Calculated properties

Calculations on HfPd₂NiGe₂ (hafnium palladium nickel germanide) [No. 115] with PBEsol yield a volume per atom of 15.8 A^3/atom. Calculations on Hf3Ni4Si4 [Immm] with r²SCAN yield a volume per atom of 13.8 A^3/atom. With r2SCAN+D3(BJ), we obtain for Nb₂ZrSeTe₅ [No. 156] ((0001) plane strained biaxially by +1.2%) a volume per atom of 27.4 A^3/atom. With r²SCAN, we obtain for Cd2GeSiN4 [I-42m] (+3% biaxial strain in the (001) plane) a volume per atom of 12.8 A^3/atom. With AM05, we obtain for Mn₂IrCo₂PtAl₂ [No. 115] a volume per atom of 12.6 A^3/atom. Calculations on Mg3HgTeSe3 [R3m] with PBEsol yield a volume per atom of 28.4 A^3/atom. With HSE06, we obtain for MnFe₆ intermetallic [No. 12] (uniaxial strain ε = +3% along [010]) (remark: not the ground state; doubtful: it relaxed to a cell whose proportions differ from the given one's by over 8%) a volume per atom of 13.5 A^3/atom. With LDA, we obtain for alpha-silver antimony sulfide [No. 15] (starting from the monoclinic Cc structure) a volume per atom of 21.5 A^3/atom. In experiments on it, the volume is 23.17 Å³/atom (diffraction). Calculations on Sr2MnReO6 [Fm-3m] (at 4 GPa) with BEEF-vdW (remark: doubtful) yield a volume per atom of 12.3 A^3/atom. With SevenNet-l3i5 (machine-learned potential), we obtain for In5Ga2P6As [R3m] a volume per atom of 25.3 A^3/atom. With r²SCAN, we obtain for CrPt9Cu2 [P4/mmm] (remark: doubtful) a volume per atom of 14.6 A^3/atom. Calculations on Zr₇Mo intermetallic [No. 123] with PBEsol yield a volume per atom of 21.2 A^3/atom. Calculations on barium manganese arsenide [No. 139] with PBEsol yield a volume per atom of 20.9 A^3/atom. Calculations on Mg7S2Se2Te3 [R3m] with HSE06 yield a volume per atom of 28.1 A^3/atom. With rev-vdW-DF2, we obtain for CuInI4 [C2/m] (at 8 GPa) a volume per atom of 27.1 A^3/atom. With r²SCAN, we obtain for Pt₃Ni₄Ge₄ (platinum nickel germanide) [No. 156] (uniaxial strain ε = +2.4% along [0001]) a volume per atom of 14.3 A^3/atom.